Computed values

| Crystal | Space group | observed | Theory | Remark | Calculated bandgap [eV] |
|---|---|---|---|---|---|
| GaGdIn6Se20 | P1 | - | r²SCAN+rVV10 | - | 1.41 |
| Al9Ca3NaTe16 | P1 | - | HSE06 hybrid DFT | - | 1.98 |
| SnGeAsTe | P4/mmm | - | r²SCAN+rVV10 | - | 0.00 |
| GeO2 | Pbcn | GeO2 (rutile, P42/mnm): band gap = 4.68 eV | HSE06 hybrid DFT | - | 4.10 |
| BeMg15S16 | I-43m | - | r²SCANh | - | 4.77 |
| Ba2O6PbTi | Fm-3m | - | G0W0 with spin-orbit coupling | - | 3.21 |
| AlInK2Se4 | I-42m | - | r²SCAN+rVV10 | - | 2.71 |
| Al2LiNaTe4 | I-4 | - | an optimally tuned hybrid with spin-orbit coupling | - | 3.74 |
| O6V2Zn | C2/m | O6V2Zn (C2): optical gap = 2.09 eV (from a Tauc plot for an indirect gap, at an unstated temperature, by diffuse reflectance, on a powder) | DD-RSH-CAM with spin-orbit coupling | - | 5.09 |
| AsS3 | I2_13 | - | G0W0 with spin-orbit coupling | - | 3.48 |
| BiO6ScSn | Pnc2 | - | r²SCAN+rVV10 | - | 1.55 |
| Ca3Ga3Ge2O14Ta | P321 | - | HSE06 hybrid DFT | - | 5.45 |
| Rb2Zn2HfS5 | Cmcm | - | DD-r²SCANH with spin-orbit coupling | - | 2.46 |
| C4H | P-3m1 | - | HSE06 hybrid DFT | - | 4.88 |
| InO | I4/mmm | - | HSE06 hybrid DFT | - | 1.64 |
| BiRhSe | P213 | - | HSE06 hybrid DFT | - | 0.72 |
| Ga14N16RhSi | Cm | - | r2SCAN meta-GGA | - | 1.08 |
| Bi11Er11Ni8 | C2 | - | HSE06 hybrid DFT | 4f levels left out | 0.00 |
| B11C12N9 | Pm | - | HSE06 hybrid DFT | - | 0.00 |
| GeHf2KTe2 | P6_3/mmc | - | r²SCAN+rVV10 | - | 0.00 |
| AgAsBa4Se2 | P4/mmm | - | r²SCAN+rVV10 | - | 0.00 |
| O4PTb | P2_1/c | - | HSE06 hybrid DFT | 4f levels left out | 7.80 |
| BO6Rh3 | Pnma | - | r2SCAN meta-GGA | - | 0.85 |
| Bi5Cl5Mo2O11 | P-1 | - | HSE06 hybrid DFT | - | 2.68 |